First-principles data

r2SCAN predicts that Ba₇Y₃O₂ (Cmmm) (remark: doubtful: it relaxed to a cell whose proportions differ from the given one's by over 8%) has a near-Fermi-level density of states (DOS, window half-width ≈ 0.4 eV) of 1.438 states/eV per atom, a Voigt–Reuss–Hill shear modulus of 6.78 GPa, an E_VRH of 17.66 GPa, a ν_VRH of 0.303, a speed of sound (longitudinal, polycrystalline) of 2.320 km s⁻¹ and a transverse sound velocity vt of the polycrystalline aggregate of 1.234 km s⁻¹.
HSE06+BSE predicts that Li₉NS₃ (Pm3̄m) has an optical reflectivity at a wavelength of 589 nm of 15.38 % and a refractive index at 589 nm of 2.291.
optB88-vdW gives Pb (I4/mmm) a near-Fermi-level density of states (DOS, window half-width ≈ 0.2 eV) of 0.565 states/eV per atom, a mean Fermi speed of 13.07 10⁵ m/s, a single-crystal elastic constant C11 of 39.62 GPa, a single-crystal elastic constant C12 of 42.76 GPa, a single-crystal elastic constant C13 of 36.70 GPa and a single-crystal elastic constant C33 of 61.89 GPa.
MN12-SX gives Pb₂Hf₇O₁₆ (R3̄) (strained +5.4% in shear between [11̄00] and [0001]) a calculated band gap of 4.4 eV.
HSE06 gives Ta₂IrAl₃ (P6₃/mmc) (P = 4 GPa) a near-Fermi-level density of states (DOS, window half-width ≈ 0.4 eV) of 0.384 states/eV per atom.
SevenNet-0 (machine-learned potential) gives delafossite AgAlO₂ (R3̄m) a bulk elastic modulus of 148 GPa.
B1WC predicts that Ag3AlGa2S6 (P31c) (+2.4% uniaxial strain along [11-20], other dimensions held) has a calculated band gap of 2.1 eV.
PBEsol gives Cs₂TaBr₆ (Fm3̄m) a ν_VRH of 0.262, a speed of sound (longitudinal, polycrystalline) of 2.021 km s⁻¹, a transverse sound velocity vt of the polycrystalline aggregate of 1.147 km s⁻¹ and a Debye temperature from elastic constants of 117.8 K.
MGGAC predicts that Sr₂PbB₃P₃O₁₅ (C2) (uniaxial strain ∥ [100]: +3%, transverse dimensions constant) has a calculated band gap of 5.8 eV.
SOGGA11 gives Sr₂Ag₂CoO₂Se₂ (I4/mmm) a near-Fermi-level density of states (DOS, window half-width ≈ 0.2 eV) of 0.553 states/eV per atom, a spin polarization near EF of -86.67 % and a largest local spin magnetic moment μ_spin of 2.074 μB. In the lab, it shows an ordered moment of 3.7 μB (for Co, 5 K, powder neutron diffraction).
SevenNet-l3i5 (machine-learned potential) gives Sc5Co4Ga (P4/mmm) a formation energy per atom of -0.5 eV per atom.
r2SCAN+D3(BJ) predicts that C26H8I2F14N2O4 (P-1) has a Voigt–Reuss–Hill shear modulus of 4.19 GPa, an E_VRH of 11.14 GPa and a ν_VRH of 0.330.